First-principles data

HSE gives SiGe (space group P3m1, #156) a calculated largest energy gap near the Fermi level of 0.971 eV and a calculated gap between the highest occupied and lowest unoccupied levels of 0.971 eV. Experimentally, Si0.5Ge0.5 (alloy, amorphous) has an optical gap of 1.43 eV (film, hydrogenated a-Si,Ge:H, about 50 at.% Ge, magnetron sputtered, Tauc plot). PET-MAD-S 1.6 (machine-learned potential) gives Sn₂Zn₃MgSi₂N₈ (space group C2, #5) a Voigt–Reuss–Hill shear modulus of 90.05 GPa, a Young's modulus (Voigt–Reuss–Hill average) of 228.8 GPa, a maximum zone-centre phonon frequency ω_max of the modelled cell of 815.0 cm⁻¹, an energy relative to the composition-weighted average of Mg₂SnSiN₄ and Zn₂SnSiN₄ in their I4̄ forms of -0.996 meV per atom, a Poisson's ratio ν_H in the Hill approximation of 0.270 and an aggregate compressional wave velocity V_P of 7.229 km s⁻¹. r²SCAN+D3(BJ) predicts that Mo₄S₅Se₃ (space group P3m1, #156) has a lattice constant a of 3.216 Å and a unit-cell edge length c of 25.20 Å. GGA-PBEsol predicts that a (0001) slab of quartz (silicon dioxide) (space group P3₁21, #152) (slab thickness = 12.7 Å) has an electron affinity of 4.7 eV. Experimentally, SiO2 (amorphous) has an electron affinity of 0.9 eV (300 K, approximate). DFT-LDA predicts that a sheet of 3R-MoTe2 (space group R3m) (3 layers) has a calculated minimum direct energy gap of 0.945 eV. In the lab, bulk MoTe2 (P63/mmc) shows a smallest direct gap of 1.03 eV (room-temperature photoluminescence). GGA-PBE predicts that the (101) surface of SrFe2As2 (space group I4/mmm) (7.5 Å film) (remark: doubtful) has a mean NN distance of 2.462 Å, a film thickness measured between the outermost atomic centers of 5.763 Å and a closest atom–atom distance of 2.255 Å. r²SCAN gives the (110) surface of ScAlN2 (space group P4/mmm) (15.0 Å film) a calculated minimum direct energy gap of 1.534 eV. GGA-PBE predicts that SiGe₅N₈ (space group Pm, #6) has an average ε_∞ of 5.055 and a static refractive index n(0) averaged over directions of 2.248. GGA-PBEsol gives GaAlIr₂ (space group P4/mmm, #123) (remark: doubtful: the cell and its end members may not have kept one structure) an energy relative to the composition-weighted average of IrGa and IrAl in their Pm3̄m forms of 9.470 meV per atom. AM05 predicts that a tetragonal tungsten silicide(001) slab (slab thickness = 7.8 Å) has a work function of 4.4 eV. Measurements on WSi2 (I4/mmm) find a work function of 4.62 eV. PET-OMAD-S (machine-learned potential) predicts that the neutral point defect Au(Ga) in AlGaAu (space group I4̄m2, #119) (biaxially strained by +4.5% in the (001) plane, supercell of 24 atoms, pure-element chemical potentials) has a defect formation energy of 0.2 eV. GGA-PBE gives the (111) surface of NaTl-type LiZn (space group Fd-3m) (10.5 Å film) a γ_surf of 1.3 J m⁻². GW (G₀W₀@PBE) gives AlGaO₃ (space group R32, #155) a calculated E_gap of 6.3 eV. In the lab, AlGaO3 (alloy, R-3c) shows a band gap of 6.45 eV (film, XPS energy-loss onset). GGA-PBEsol gives the neutral point defect V(N) (next to 6 Hf) in Zr₂Hf₂CN₃ (space group P6̄m2, #187) (32-atom cell, μ_i = μ_i(pure element)) a defect formation energy of 4.4 eV. optB88-vdW gives an isolated sheet of aluminium antimonide (space group R3̄m, #166) (1 layer thick) (remark: doubtful) a work function of 4.7 eV. Measurements on AlSb (zincblende, F-43m) find a work function of 4.86 eV. r²SCAN predicts that the point defect Ni(Pt) in face-centered cubic platinum (6.25% Ni substitution) has an average DOS within approximately ±0.4 eV of the Fermi level of 1.535 states/eV per atom. PBE+D3(BJ) gives the point defect Cd(Bi) (3-fold site) in BiSbS₃ (space group Cm, #8) (1 out of 6) (remark: doubtful) a total spin moment per cell of 0.011 μB and a maximum local spin moment of 0.012 μB. DFT-LDA predicts that a B20 RuGe(001) slab (space group P2₁3, #198) (slab thickness = 9.8 Å) (remark: doubtful: it includes the strain energy of another functional's geometry) has a γ_surf of 2.1 J m⁻². GGA-PBEsol predicts that Zr2AlC MAX phase (space group P63/mmc) has an average DOS within approximately ±0.4 eV of the Fermi level of 0.427 states/eV per atom. GGA-PBE gives a Nb₂CTe(100) slab (space group Imm2, #44) (slab thickness = 8.0 Å) a work function of 4.4 eV. GGA-PBEsol gives NbHfNO₃ (space group P2₁, #4) a volume per atom of 11 Å3/atom. MACE-MPA-0 (machine-learned potential) predicts that NaCuSe (space group P4/nmm) has a heat of formation of -0.6 eV per atom. GGA-PBE predicts that the (010) surface of M'-YTaO4 (space group P2/c) (10.8 Å film) has an electron affinity of 3.5 eV. GGA-PBE gives a GaInPAs(112̄0) slab (space group R3m, #160) (slab thickness = 4.1 Å) an electron affinity of 3.6 eV. PBEsol+D3 predicts that the (110) surface of CaC2-I (space group I4/mmm) (8.1 Å film) has a VBM depth below vacuum of 4.9 eV. GGA-PBE predicts that As substituting for Si in WGeSi (space group I4mm) (1 in 9) (remark: doubtful: it includes the strain energy of another functional's geometry) has a substitution energy of 0.9 eV. GGA-PBEsol gives a scandium orthoniobate(001) slab (space group I4₁/a, #88) (slab thickness = 10.6 Å) (remark: doubtful: it includes the strain energy of another functional's geometry) a γ_surf of 0.9 J m⁻². GGA-PBEsol predicts that a Zr₂NC(112̄0) slab (space group R3̄m, #166) (slab thickness = 4.9 Å) has an average DOS within approximately ±0.2 eV of the Fermi level of 0.411 states/eV per atom. GGA-PBEsol gives CaMg7O2F12 (space group Pm) a volumetric mass density of 3.257 g/cm^3, a mean NN distance of 2.010 Å, a lattice constant a of 4.926 Å, a lattice constant b of 6.844 Å, a unit-cell edge length c of 7.124 Å and a ∠(a, c) of the conventional cell of 93.36 deg. HSE gives a (111) slab of cubic rubidium hexabromostannate(IV) (slab thickness = 12.7 Å) a calculated minimum direct energy gap of 2.546 eV. GGA-PBEsol gives the point defect Sn(Al) (next to 3 As and 1 P) in Al₃PAs₂ (space group P3m1, #156) (8.33% Sn substitution) a lattice constant a of 3.993 Å, a unit-cell edge length c of 9.750 Å, an average nearest-neighbor distance at the 4-coordinate dopant site of 2.602 Å and a per-atom volume change ΔV/V_0 of 1.641 %. GGA-PBE predicts that the point defect C(O) (site 1 of 3) in Al₅BaO₉ (space group P6₃/mmc, #194) (1 out of 18) has a substitution energy of 7.8 eV.